Computed values

BaFe2HfO6 in P4/mmm, tetragonal
functional: r²SCAN+rVV10
density of states within about 0.2 eV of the Fermi level: 0.471 states/eV per atom
spin polarisation near the Fermi level: -54.37 %
largest spin moment on one atom: 2.757 μB

S5Ta2 in Pbam, orthorhombic
functional: LDA
calculated smallest direct gap: 0.678 eV

Cl6LuY, two-dimensional (2D) nanosheet
functional: HSE06@PBE
calculated smallest direct gap: 6.857 eV

Ga2La3Lu3O10 in Fmm2, orthorhombic
functional: HSE06
calculated smallest direct gap: 1.569 eV

Mg2PbS5Sn2 in I4/mmm, tetragonal, +2% isotropic strain within the (001) plane
functional: PBE
volume: 23.8 Å³/atom

SnGe in P63/mmc
functional: PET-OMat-S (machine-learned potential)
energy relative to the I-4m2 structure: 24.60 meV/atom

Hg3MgS8Zn4 in Pm, monoclinic
functional: SevenNet-0 (machine-learned potential)
shear modulus (Hill average): 20.23 GPa
Young's modulus (Hill average): 54.16 GPa

BrClRb2 in P4/mmm, tetragonal, +3% isotropic strain within the (001) plane
functional: PBE
strain normal to the (001) plane: -0.617 %

Al6NP3Sb2 in P3m1, trigonal
functional: PET-OMAD-S (machine-learned potential)
volume: 21.1 Å³/atom

Eu2Ge3Lu in Fddd, orthorhombic
functional: PBE+U
net moment: 2.38 μB/atom

AuIn8Ni in C222, orthorhombic
functional: PBE
remark: doubtful: the k-mesh, or the interpolation on it, may be too coarse
density of states within about 0.2 eV of the Fermi level: 0.464 states/eV per atom

NiO4W in P2/c, monoclinic, -1.5% isotropic strain within the (001) plane
functional: r2SCAN
largest spin moment on one atom: 1.653 μB
energy relative to the unstrained cell: 4.918 meV/atom
mean in-plane stress, positive in tension: -4.747 GPa
measured: unstrained NiO4W (P2/c): ordered moment = 2.25 μB (single crystal, for Ni, single-crystal neutron diffraction)

W2Mo2SSe7 in P3m1, -2.4% biaxial strain in the (0001) plane
functional: PBE+D3(BJ)
energy relative to the unstrained cell: 17.61 meV/atom
mean in-plane stress, positive in tension: -6.177 GPa

O5SnW in Cc, monoclinic, uniaxial [010] strain of -3%, laterally clamped
functional: HSE06@PBE
calculated band gap: 3.37 eV

BiKO6Ti2 in P4/mmm, tetragonal, external pressure of 10 GPa
functional: PBEsol
volume: 11.2 Å³/atom

AgIO4 in I-42m, tetragonal
functional: MACE-MPA-0+D3(BJ) (machine-learned potential)
remark: without LO-TO splitting
top optical phonon: 746 cm-1